First-principles data

AlN (space group F-43m) by LDA => static dielectric constant ε0 8.2 [experiment: AlN (F-43m): static permittivity 8.07 (film, from the ellipsometric dielectric function)]
Al1 Cs2 F6 Na1 (space group Fm-3m, cubic), using the Cs2NaFeF6 cell parameters by CHGNet 0.3.0 (machine-learned potential) => polycrystalline P-wave velocity 3.100 km/s, vt (polycrystal) 1.402 km/s, θD from the mean sound velocity 181.3 K
Ga4 S1 Se3, two-dimensional structure by PBEsol (remark: doubtful) => electron affinity (EA) 3.91 eV
H2 Hf2 Pd1 (space group I4/mmm, tetragonal) by PBE => a 3.206 Å, c-axis lattice parameter 12.27 Å, ρ_calc 12.26 g cm⁻³, mean NN distance 2.234 Å, d_min(Hf–first shell) 2.078 Å, longest center-to-vertex distance in the Hf coordination polyhedron 2.078 Å